Calculated properties

1. CaNiSn (space group Pnma): DFT-r2SCAN volume 20.8 Å³/atom
2. ScTaN2 (space group P63/mmc): DFT-r2SCAN volume 10.7 Å³/atom
3. CuCo3S4 (space group I-42m): r²SCANh volume 18.1 Å³/atom
4. Mo2O5 (space group C2/m): r²SCAN+U volume 14.9 Å³/atom
5. CaV2O5 (space group C2/c): DFT-r2SCAN volume 12.2 Å³/atom
6. BaCa3Cu (space group Cmcm): DFT-PBE volume 38.9 Å³/atom
7. Lu2Os3Ir (space group P63/mmc): DFT-r2SCAN volume 17.3 Å³/atom
8. Mn2SiO4 (space group Pnma): DFT-r2SCAN volume 11.5 Å³/atom [lab value: volume = 11.61 Å³/atom (diffraction)]
9. Cs3AgTe2 (space group R-3m): r²SCAN+rVV10 volume 48.6 Å³/atom
10. tetragonal LNO327: r²SCAN+U volume 12.5 Å³/atom [lab value: La3Ni2O7 (Cmcm): volume = 12.56 Å³/atom (diffraction)]
11. TlAuSe3 (space group C2/c): r²SCAN+rVV10 volume 27.2 Å³/atom
12. Na2RuNbO6 (space group P21/c): DFT-r2SCAN volume 11.3 Å³/atom